At the rev-vdW-DF2 level, TaTiSi2 (Pmc21) (on the lattice of ZrTiSi2) (remark: doubtful) shows a DOS(E_F) of 0.501 states/eV per atom.

According to PBE+D3(BJ)+U, a sheet of CuSnO2 (+1% uniaxial strain along a shortest lattice vector) (remark: doubtful) has a near-Fermi-level density of states (DOS, window half-width ≈ 0.2 eV) of 0.256 states/eV per atom.

When K4HgAs2 (R-3m) is measured, the volume is 37.93 Å³/atom (diffraction). At the PET-MAD-S 1.6+D3(BJ) (machine-learned potential) level, K4HgAs2 (R-3m) shows a mean atomic volume of 37 Å³ per atom.

At the r²SCAN+D3(BJ) level, GaLuO3 (Imm2) shows a ΔH_f of -2.9 eV/atom.

Experiment gives unstrained InP (cubic (-43m), F-43m) a band gap of 1.35 eV. According to DFT (PBEsol), zinc-blende indium monophosphide (under biaxial strain of +1.5% in the (001) plane) has a calculated minimum direct band gap of 0.424 eV.

At the DFT (PBEsol) level, Au2O2Se (I4/mmm) shows a mass per unit volume of 11.85 g cm⁻³, an average nearest-neighbor distance ⟨d_NN⟩ of 2.357 Å, a lattice parameter along the a axis of 3.676 Å, a cell length c of 10.47 Å and an Au-site bond length averaged over the 4 nearest neighbours of 2.208 Å.

According to DFT-LDA, TaSnSe4 (P2/m) (on the lattice of TaSnS4) has a near-Fermi-level density of states (DOS, window half-width ≈ 0.2 eV) of 0.363 states/eV per atom.

According to DFT (PBE), PbZrO3 (Amm2) (+2.4% biaxial strain in the (001) plane) has a calculated electronic band gap of 2.7 eV.

According to PET-OMAD-S (machine-learned potential), AlGa3N3Sb (P3m1) has a mean atomic volume of 15 Å³ per atom.

According to r²SCAN0, KAuO2 (potassium aurate(III)) (Cmcm) has a calculated electronic band gap of 4.2 eV.

In the lab, GeO2 (rutile, P42/mnm) shows a band gap of 4.68 eV. According to HSE06@PBE, β-quartz germanium(IV) oxide (P6222) has a calculated electronic band gap of 5.3 eV.

According to PBE+D3(BJ), NiO2 (nickel(IV) oxide) (P63/mmc) has a mean atomic volume of 11 Å³ per atom.